Calculated properties

| Formula | Space group | Case | Theory | Remark | Result | measured |
|---|---|---|---|---|---|---|
| tetragonal TiV2Cr | P4/mmm | - | DFT (PBEsol) | without LO-TO splitting | highest optical phonon frequency at Γ 281 cm^-1 | - |
| cubic MgHfZn2 | Fm-3m | Cd_Mg defect, on 1 of 8 sublattice sites | hybrid DFT (HSE06) | - | D(E) averaged from about 0.4 eV below to about 0.4 eV above EF 0.268 states/eV per atom | - |
| Ti2CuAl4 | R3m | (11-20) surface, 7.0 Å film | vdW-DF3-opt1 | - | workfunction 3.96 eV | - |
| orthorhombic copper germanate | - | N_O defect (3-fold site), on 1 of 18 sublattice sites | PBEsol+DMFT | not the ground state | largest long-lived d-shell local moment in the paramagnetic state 0.862 μ_B; largest unscreened (instantaneous) d-shell local moment 0.943 μ_B | - |
| rutile TiO2 | P42/mnm | (110) surface, 6.5 Å film | hybrid DFT (HSE06) | - | computed energy gap 3.94 eV | bulk TiO2 (rutile, P42/mnm): band gap = 3.0 eV (bulk) |
| beta-W-type Nb3In | - | Ir_In defect, on 1 of 8 sublattice sites | DFT (r2SCAN) | doubtful | substitutional energy -1.70 eV | - |
| stannite Cu2ZnSiTe4 | I-42m | Mo substituting for Si, 1 in 5 | DFT (PBEsol) | - | substitutional energy 1.66 eV | - |
| monoclinic Pb2RuBiO6 | P2_1/c | - | SevenNet-l3i5 (machine-learned potential) | not the ground state | bulk modulus K 119 GPa | - |
| orthorhombic Y2Pt3CuGe4 | C222 | Ir_Pt defect (4-fold site), on 1 of 9 sublattice sites | DFT (LDA) | doubtful: it includes the strain energy of another functional's geometry | substitutional energy 0.60 eV | - |
| Ca3GeN3 | R-3 | - | vdW-DF3-opt2 | - | electron effective mass m* 0.91 m_0 | - |
| hexagonal CuCNS | P6_3mc | - | DFT (PBEsol) | - | computed largest energy gap near the Fermi level 1.866 eV; computed occupied-unoccupied gap 1.866 eV | band gap = 3.6 eV |
| half-Heusler TiPtGe | - | Rh_Ge defect, on 1 of 8 sublattice sites | DFT (r2SCAN) | - | a-axis length 5.960 angstrom; average distance from the dopant site to its 4 nearest neighbors 2.652 angstrom; change in average atomic volume 0.641 % | - |